Computed values

Fe2P2O7 (iron(II) diphosphate) (C2/m, monoclinic)
functional: WC
remark: doubtful: it includes the strain energy of another functional's geometry
energy of formation: -1.8 eV per atom

RuPd2NiGe2 (P-4m2), +1% uniaxial strain along [001]
functional: PET-OMat-S (machine-learned potential)
remark: without LO-TO splitting
top optical phonon: 267 cm⁻¹

KS2Y (P63/mmc, hexagonal)
functional: DFT-PBEsol
volume: 25 Å³ per atom
lab value: KS2Y (R-3m): volume 25.54 Å³/atom (293 K, diffraction)

K2GaInO4 (P2/m)
functional: r2SCAN+rVV10
volume: 13 Å³ per atom

Cs2HgGeSe4 (I-42m)
functional: PET-OMAD-S (machine-learned potential)
shear modulus (Hill average): 9.16 GPa
Young's modulus (Hill average): 23.79 GPa
elastic constant C11: 33.05 GPa
elastic constant C12: 10.43 GPa
elastic constant C13: 6.66 GPa
elastic constant C33: 71.61 GPa

ZnIn2Se4 (P-42m), +2% biaxial strain in the (001) plane, other dimensions held
functional: DFT (LDA)
energy relative to the unstrained cell: 6.230 meV/atom
mean in-plane stress, positive in tension: 1.856 GPa

AlBN2 (P3m1, trigonal)
functional: DFT-HSE06
computed smallest direct gap: 6.559 eV

Zr2Fe2Ga (C2/m)
functional: DFT-r2SCAN
volume: 16 Å³ per atom

RhNiSb (P4/nmm)
functional: vdW-DF2
volume: 17 Å³ per atom

V3Mo3Ni2 (R32)
functional: DFT-r2SCAN
remark: without LO-TO splitting
top optical phonon: 310 cm⁻¹

BeCd2Te3 (P3m1, trigonal), under biaxial strain of -2.4% in the (0001) plane
functional: DFT-r2SCAN
lattice constant a: 4.307 Å
lattice constant c: 22.37 Å
density: 5.698 g/cm³
mean distance to the nearest neighbour: 2.626 Å
shortest distance from Cd to its first shell of neighbours: 2.769 Å
longest distance from Cd to its first shell of neighbours: 2.804 Å

KNb2O6Rb (R3m, rhombohedral)
functional: DFT-r2SCAN
static permittivity: 25